First-principles data

* InGaAlAs3 (P3m1), (11-20) surface, 8.2 Å film: HSEsol calculated lowest direct bandgap 1.944 eV
* Sn4Si3GeO16 (Pmm2): DFT-PBE mean atomic volume 10.6 Å³/atom
* Rb5H4Cl (I4/mmm): DFT (LDA) (remark: doubtful: it includes the strain energy of another functional's geometry) formation energy from the elements -0.55 eV atom⁻¹
* argentous oxide, thin film exposing the (111) face, about 11 Å thick, with selenium in place of the outermost oxygen: DFT-PBEsol calculated energy gap 0.64 eV
* PbGeCSi (P3m1): MACE-MPA-0 (machine-learned potential) G_Hill 20.27 GPa, aggregate Young's modulus Y (VRH) 55.15 GPa, elastic constant C11 103.5 GPa, elastic constant C12 47.93 GPa, elastic constant C13 38.93 GPa, elastic constant C33 134.6 GPa
* ordered SnS1.5Se0.5 (C2/m), nanosheet, 1L: HSE06@PBE (remark: doubtful) CBM depth below vacuum 5.09 eV
* YSc2Al3N6 (Cm): DFT-PBE conduction-band effective mass 0.52 mₑ
* β-potassium bismuth disulfide(11-20) surface, 8.2 Å thin film: DFT-r2SCAN surface energy σ 0.32 J m-2
* ordered GaAs0.5Sb0.5 (Pmc2_1): vdW-DF-cx (remark: doubtful: it includes the strain energy of another functional's geometry) formation energy from the elements -0.19 eV atom⁻¹
* MoNbS2Se2 (P-6m2), chlorine substitutional on selenium, 1 in every 8 substituted: PBE+D3(BJ) lattice parameter a 3.267 Å, c-axis lattice parameter 12.36 Å, doped-site bond distance d_avg, averaged over the 3 nearest neighbours 2.527 Å, change in cell volume per atom -0.447 %
* B-Ta2O5 (C2/c): HSE06@PBE calculated largest gap near EF 5.009 eV, calculated energy of the lowest unoccupied state relative to the highest occupied state 5.009 eV [observed: Ta2O5 (Amm2): band gap 4.0 eV (powder, diffuse reflectance)]
* AuCuSn8(100) surface (C222), 9.7 Å thin film: WC electron work function 4.21 eV
* silver tetrafluoroaurate (Fmmm), lead substitutional on silver, 1 in every 4 substituted: DFT (LDA) (remark: doubtful) energy of substitution -3.18 eV
* ReSTe(001) surface (F-43m), 10.0 Å thin film: DFT-r2SCAN electron work function 4.70 eV
* Pb4SnSe3Te2 (R3m), (11-20) surface, 6.7 Å film: DFT-PBE average nearest-neighbor distance ⟨dNN⟩ 2.837 Å, separation of the film's two opposite outermost atomic planes 4.618 Å, separation of the closest pair of atoms 2.550 Å
* Ga2Al2SbAs3 (Fmm2): DFT-PBE K0 59 GPa
* Ni2MnGa(100) surface (I4/mmm), 7.5 Å thin film: DFT-PBEsol N(E) within ~0.2 eV of EF 0.744 states/eV per atom, spin polarization near the Fermi level -8.74 %, maximum spin magnetic moment on a single atom 3.649 μ_B
* NbWC2 (P-6m2), phosphorus substitutional on carbon (next to 3 Nb and 3 W), 1 in every 16 substituted: DFT-r2SCAN N(E) within ~0.4 eV of EF 0.354 states/eV per atom
* Cu3Au-type HfRh3: WC N(E) within ~0.2 eV of EF 0.909 states/eV per atom, average Fermi velocity 4.190 10⁵ m/s
* Li2N2SO5 (C2): DFT (LDA) mean atomic volume 10.7 Å³/atom
* GaAlAsSb (R3m), germanium substitutional on arsenic, at a (0001) biaxial strain of +0.8% (ordered structure's axes), site fraction 1/7: DFT-PBE lattice parameter a 4.255 Å, c-axis lattice parameter 20.72 Å, doped-site bond distance d_avg, averaged over the 4 nearest neighbours 2.505 Å, change in cell volume per atom 0.393 %
* NbRu2Al(110) surface (P4/mmm), 6.6 Å thin film: DFT-PBE average nearest-neighbor distance ⟨dNN⟩ 2.611 Å, separation of the film's two opposite outermost atomic planes 4.580 Å, separation of the closest pair of atoms 2.532 Å
* Pb3Sn2S2Se3 (R-3m): DFT-PBE lattice parameter a 4.292 Å, c-axis lattice parameter 52.60 Å, crystallographic density Dx 6.888 g/cm3, average nearest-neighbor distance ⟨dNN⟩ 3.015 Å, separation of the closest pair of atoms 2.953 Å
* Ga3PSb2 (P3m1), neutral gallium on the antimony site (site 2 of 2), supercell of 24 atoms: DFT-PBE (remark: doubtful) N(E) within ~0.4 eV of EF 0.182 states/eV per atom